## ZnBiI in Cmcm, No. 63, on the lattice of ZnSbI
HSE06+D3(BJ) results
theoretical E_gap: 0.51 eV

## NaLaHfO₄ in P4/nmm, No. 129, on the lattice of NaLaTiO4
DD-r²SCANH results
theoretical E_gap: 5.92 eV

## CaSnTe₂ in P4/mmm, No. 123
SCAN0 results
theoretical E_gap: 1.22 eV

## orthorhombic CuGeO₃, +0.5% biaxial strain in the (001) plane
HSE06+D3(BJ) results
remark: not the ground state
theoretical E_gap: 3.40 eV
experimental value: unstrained CuGeO3 (orthorhombic chain germanate, Pmma): band gap = 3.5 eV (optical absorption)